Computed values

formula  symmetry  case  functional  theoretical band gap [eV]  lab value
trigonal ZnPbNCl  P3m1  -  GW (G0W0 from PBE)  2.35  -
rhombohedral AlGaO₃  R3m  (112̄0)-plane biaxial strain: +1.6%  HSE06@PBE  4.57  AlGaO3 (alloy, R-3c): band gap = 6.45 eV (film, XPS energy-loss onset)
gallium selenide  -  2D slab  DFT-PBE  1.82  -
Mo3InTe3  P63/m  -  DFT-HSE06  0.00  band gap = 0 eV (a metal, no gap)
zinc-blende cadmium selenide  F4̄3m  -  GW (G0W0 from PBE)  1.30  band gap = 1.7 eV (sphalerite, 300 K, direct)
GaIn3O6  R3  -  PBE0  3.65  -
cubic aluminum antimonide  -  (001)-plane biaxial strain: -3%  B3PW91  1.86  unstrained AlSb (zincblende, F-43m): band gap = 1.65 eV
orthorhombic AlAuGe₂O₆  Pmm2  pressure: 5 GPa  DFT-PBEsol  0.00  -
rhombohedral ordered GaTe₀.₅Se₀.₅  R3m  ε_[11̄00] = +0.75%, uniaxial  SCAN  0.52  GaTe0.5Se0.5 (alloy, monoclinic, C2/m): band gap = 1.8 eV (nanostructure, photoluminescence)
LiNbO2S  Cc  -  HSE06@PBE  1.86  -
V3B2  P4/mbm  +1.5% shear strain between [001] and [100]  DFT-r2SCAN  0.00  unstrained V3B2 (P4/mbm): band gap = 0 eV (metallic, no gap)
cubic ScRb₃Cl₆  Fm3̄m  -  B3LYP  5.97  -
NbTiO4  Pmn21  -  LAK  0.00  -
L21 Co₂MnSi  -  pressure: 2.5 GPa  DFT-PBE  0.00  Co2MnSi (full-Heusler, Fm-3m) at ambient pressure: band gap = 0 eV (metallic, no gap)
NaBiS2  R-3m  +2% uniaxial strain along [11-20]  HSE03  1.84  NaBiS2 (alloy, Fm-3m): band gap = 1.4 eV (nanostructure, optical absorption)
cubic BiTaK₂O₆  Fm3̄m  -  DFT-r2SCAN  1.14  -
OsIrGe  P4/nmm  -  DFT-PBEsol  0.00  -
tetragonal PbRbI₂Br  P4/mmm  pressure: 1.5 GPa  GW (G0W0 from PBE)  1.82  -
hexagonal gallium nitride  P6₃/mmc  -  GW (G0W0 from PBE)  2.23  GaN (P63mc): band gap = 3.34 eV
TaNbSe5  Amm2  at 1 GPa  DFT-PBE  0.00  -
monoclinic ZrSi₅N₈  Pm  -  GFN1-xTB (tight binding)  1.58  -
GeSi5N8  I-4  -1% biaxial strain in the (110) plane  HSE06@PBE  5.20  -
trigonal Ta₂Co₃Si₄  P3̄m1  -  revPBE  0.00  -
tetragonal ZrHfGeSiO₈  I4̄  -  DFT-PBEsol  4.01  -
GaAl2N3  P3m1  -1% biaxial strain in the (0001) plane  PBE0@PBE  4.79  GaAl2N3 (alloy, P63mc): band gap = 4.87 eV (film, optical transmittance and reflectance)
rhombohedral Pd₃Pb₂As  R3̄m  -  r2SCAN+SOC  0.00  -
ZrO2  Pca21  -2% biaxial strain in the (001) plane  GW (G0W0 from PBE)  5.37  unstrained ZrO2 (phase not stated): band gap = 5.8 eV
hexagonal WSeTe  P6̄m2  -  HSE06@PBE  1.07  -
wurtzite ZnSe  P63mc  at 2 GPa  DFT-r2SCAN  2.04  ZnSe (wurtzite, P63mc) at ambient pressure: band gap = 2.83 eV
hexagonal ordered W₀.₅Mo₀.₅Se₂  P6̄m2  (0001)-plane biaxial strain: +0.5%  GFN1-xTB (tight binding)  1.02  W0.5Mo0.5Se2 (monolayer, P63/mmc): optical gap = 1.65 eV (monolayer, 12 K, photoluminescence)
cubic titanium dioxide  Fd3̄m  -  PBE+U  3.51  TiO2 (TiO2(B)): band gap = 3.0 eV (n-type)
orthorhombic MoSi₂C₃  Imm2  -  DFT (LDA)  0.00  -